## AlIrTa2O8 (Imm2)
a learned potential, Reuss's bound at 300 K, on a structure that the potential relaxed and DFT didn't results
Reuss bulk modulus at 300 K by a learned potential: 243.8 GPa

## half-Heusler MgPtSb (F-43m, No. 216)
PET-OMAD, Reuss's bound at 300 K (on a structure that the potential relaxed and DFT didn't) results
Reuss bulk modulus at 300 K by a learned potential: 92 GPa

## tetragonal Al3Ge5Si2As2 (P-4m2, No. 115)
a learned potential, Reuss's bound at 300 K, on a structure that the potential relaxed and DFT didn't results
Reuss bulk modulus at 300 K by a learned potential: 76.3 GPa

## cubic NaPd7H2 (Fm-3m, No. 225)
PET-OMAD, Reuss's bound at 300 K, on a structure that the potential relaxed and DFT didn't results
Reuss bulk modulus at 300 K by a learned potential: 142.1 GPa

## Hf6OsSb2 (P-62m)
PET-MAD, Reuss's bound at 300 K (on a structure that the potential relaxed and DFT didn't) results
Reuss bulk modulus at 300 K by a learned potential: 116 GPa

## orthorhombic Na4MnZr2Cl12 (Cmmm, No. 65)
a learned potential, Reuss's bound at 300 K, on a structure that the potential relaxed and DFT didn't results
Reuss bulk modulus at 300 K by a learned potential: 12.2 GPa

## Ni3Ga4 (Cmmm)
a learned potential, Reuss's bound at 300 K, on a structure that the potential relaxed and DFT didn't results
Reuss bulk modulus at 300 K by a learned potential: 134.5 GPa

## orthorhombic Ni2MnO4 (Cmmm, No. 65)
PET-OMat, Reuss's bound at 300 K, on a structure that the potential relaxed and DFT didn't results
Reuss bulk modulus at 300 K by a learned potential: 128.8 GPa

## CoAs (Pnma)
a learned potential, Reuss's bound at 300 K, on a structure that the potential relaxed and DFT didn't results
Reuss bulk modulus at 300 K by a learned potential: 147.2 GPa
experiment: bulk modulus = 123 GPa (MnP-type orthorhombic, high-pressure diffraction)

## orthorhombic Lu2Ni3B6 (Cmmm, No. 65)
PET-OMat, Reuss's bound at 300 K, on a structure that the potential relaxed and DFT didn't results
Reuss bulk modulus at 300 K by a learned potential: 188.4 GPa

## cubic MgRhSn (F-43m, No. 216)
a learned potential, Reuss's bound at 300 K, on a structure that the potential relaxed and DFT didn't results
Reuss bulk modulus at 300 K by a learned potential: 97.1 GPa

## cubic Ca5Rh6Sb6 (Im-3m, No. 229)
a learned potential, Reuss's bound at 300 K, on a structure that the potential relaxed and DFT didn't results
Reuss bulk modulus at 300 K by a learned potential: 86.2 GPa

## orthorhombic Y3Ru (Pnma, No. 62)
a learned potential, Reuss's bound at 300 K, on a structure that the potential relaxed and DFT didn't results
Reuss bulk modulus at 300 K by a learned potential: 63.5 GPa

## cubic Dy2HgSn (Fm-3m, No. 225)
a learned potential, Reuss's bound at 300 K, on a structure that the potential relaxed and DFT didn't results
Reuss bulk modulus at 300 K by a learned potential: 67.3 GPa

## rock-salt scandium arsenide (Fm-3m, No. 225)
a learned potential, Reuss's bound at 300 K, on a structure that the potential relaxed and DFT didn't results
Reuss bulk modulus at 300 K by a learned potential: 93.3 GPa

## NaTlBi2 (P4/mmm)
PET-OMAD, Reuss's bound at 300 K (on a structure that the potential relaxed and DFT didn't) results
Reuss bulk modulus at 300 K by a learned potential: 31 GPa

## rhombohedral Al3VO7 (R3m, No. 160)
PET-OMat, Reuss's bound at 300 K (on a structure that the potential relaxed and DFT didn't) results
Reuss bulk modulus at 300 K by a learned potential: 153 GPa

## trigonal CaCu2S2 (P-3m1, No. 164)
a learned potential, Reuss's bound at 300 K, on a structure that the potential relaxed and DFT didn't results
Reuss bulk modulus at 300 K by a learned potential: 74.8 GPa

## orthorhombic LiHg2Cd (Cmcm, No. 63)
PET-OMAD, Reuss's bound at 300 K (on a structure that the potential relaxed and DFT didn't) results
Reuss bulk modulus at 300 K by a learned potential: 40 GPa

## orthorhombic Na3TbCd2Pb2 (Fmm2, No. 42)
a learned potential, Reuss's bound at 300 K, on a structure that the potential relaxed and DFT didn't results
Reuss bulk modulus at 300 K by a learned potential: 32.5 GPa

## orthorhombic MgNiF4 (Cmmm, No. 65)
PET-OMat, Reuss's bound at 300 K (on a structure that the potential relaxed and DFT didn't) results
Reuss bulk modulus at 300 K by a learned potential: 92 GPa

## BaMg2Ge2O7 (Cmcm)
a learned potential, Reuss's bound at 300 K, on a structure that the potential relaxed and DFT didn't results
Reuss bulk modulus at 300 K by a learned potential: 81.7 GPa

## NaBaSi2O6 (Fm-3m)
a learned potential, Reuss's bound at 300 K, on a structure that the potential relaxed and DFT didn't results
Reuss bulk modulus at 300 K by a learned potential: 202.7 GPa

## monoclinic Ca2MgNi3N3 (C2/c, No. 15)
a learned potential, Reuss's bound at 300 K, on a structure that the potential relaxed and DFT didn't results
Reuss bulk modulus at 300 K by a learned potential: 98.9 GPa

## tetragonal CuAl2SiP4 (I-42m, No. 121)
a learned potential, Reuss's bound at 300 K, on a structure that the potential relaxed and DFT didn't results
Reuss bulk modulus at 300 K by a learned potential: 96.2 GPa

## cubic Rh3Sn7 (Im-3m, No. 229)
a learned potential, Reuss's bound at 300 K, on a structure that the potential relaxed and DFT didn't results
Reuss bulk modulus at 300 K by a learned potential: 110.6 GPa

## Ca4Rh6TlP6 (Im-3m)
a learned potential, Reuss's bound at 300 K, on a structure that the potential relaxed and DFT didn't results
Reuss bulk modulus at 300 K by a learned potential: 88.3 GPa

## Pd2CdIn3 (Pmma)
a learned potential, Reuss's bound at 300 K, on a structure that the potential relaxed and DFT didn't results
Reuss bulk modulus at 300 K by a learned potential: 85.6 GPa

## LuNiCd2 (Cmcm)
a learned potential, Reuss's bound at 300 K, on a structure that the potential relaxed and DFT didn't results
Reuss bulk modulus at 300 K by a learned potential: 80.6 GPa

## cubic Ce4Rh3 (I-43d, No. 220)
a learned potential, Reuss's bound at 300 K, on a structure that the potential relaxed and DFT didn't results
Reuss bulk modulus at 300 K by a learned potential: 68.9 GPa

## V13OsSb2 (Fm-3)
a learned potential, Reuss's bound at 300 K, on a structure that the potential relaxed and DFT didn't results
Reuss bulk modulus at 300 K by a learned potential: 174.7 GPa

## cubic NbOsSb (F-43m, No. 216)
PET-OMAD, Reuss's bound at 300 K (on a structure that the potential relaxed and DFT didn't) results
Reuss bulk modulus at 300 K by a learned potential: 175 GPa